First-principles data

## RuAlO4 (P2_1/c, #14), S_O (next to 2 Al and 1 Ru), 1/24 substitution
PBEsol results
remark: doubtful
ΔE_sub: 3.6 eV

## Nb2GaC MAX phase (P63/mmc), Mg substituting for Nb, 1 in 16
r2SCAN+SOC results
ΔE_sub: 1.4 eV

## ilmenite-type CaSnO3, (10-11) surface plane, 13.6 Å thick film
HISS+SOC results
electron affinity χ: 2.1 eV

## HfTiInN (P-3m1, #164), (11-20) surface plane, 7.9 Å thick film
HSE06 results
remark: doubtful
electronic density of states near the Fermi level (within about 0.2 eV): 0.408 states/eV per atom

## Ag2CdSiS4 (Pmn2_1, #31), Bi_Si, 1/4 substitution
DD-r2SCANH results
theoretical width of the largest electronic gap close to E_F: 1.283 eV
theoretical energy separation between the highest filled and lowest empty states: 1.133 eV
total spin moment m_s of the cell: 1 Bohr magnetons
largest single-site spin moment (m_max): 0.198 Bohr magnetons
experiment: undoped Ag2CdSiS4 (Pmn21): band gap 2.56 eV (powder, diffuse reflectance)

## InGa2BAs4 (Cm, #8), (010) surface plane, 3.9 Å thick film
mBEEF results
E_vac − E_VBM: 5.7 eV

## Zr3NiCu2Al3 (P-62m, #189)
MACE-MPA-0 (machine-learned potential) results
cell volume per atom: 16 Å³/atom

## YF3 (P-3c1, #165), Ca_Y, 1/6 substitution
PBEsol results
total spin moment m_s of the cell: 0.955 Bohr magnetons
largest single-site spin moment (m_max): 0.090 Bohr magnetons

## Fr3Bi (Fm-3m, #225)
r²SCAN results
cell volume per atom: 55 Å³/atom

## CaCuGa2Si (C2, #5)
r²SCAN results
lattice parameter a: 5.790 Å
unit cell dimension b: 10.54 Å
unit-cell parameter c: 4.047 Å
density ρ: 5.095 g cm⁻³
average distance from each atom to its closest neighbor: 2.583 Å
average distance from Si to its 5 nearest neighbors: 2.459 Å

## Zr3Rh2AuAl3 (P-62m, #189), (10-10) surface plane, 18.8 Å thick film
HSE06 results
theoretical energy band gap: 0.0 eV

## scheelite-type LiBiF4, (101) surface plane, 9.6 Å thick film
HSE03 results
electron affinity χ: 1.5 eV

## Sn2InSbTe5 (Cmc2_1, #36), 2D sheet, 2 layers thick
HSE12s results
theoretical direct gap E_g,dir: 1.139 eV

## Tl3PO4 (P63), Pb substituting for Tl, 8.33% Pb
HSE06 results
theoretical width of the largest electronic gap close to E_F: 3.171 eV
theoretical energy separation between the highest filled and lowest empty states: 0.000 eV

## ordered PuSb0.75P0.25 (Pm-3m, #221)
HSE12s results
remark: doubtful: it includes the strain energy of another functional's geometry
PuSb–PuP mixing energy (Fm-3m endmembers as reference): -276.9 meV atom⁻¹

## Ga5AlAs5Sb (Pm, #6), neutral Ga_i, 24 atoms per supercell
HSE06 results
theoretical width of the largest electronic gap close to E_F: 0.568 eV
theoretical energy separation between the highest filled and lowest empty states: 0.000 eV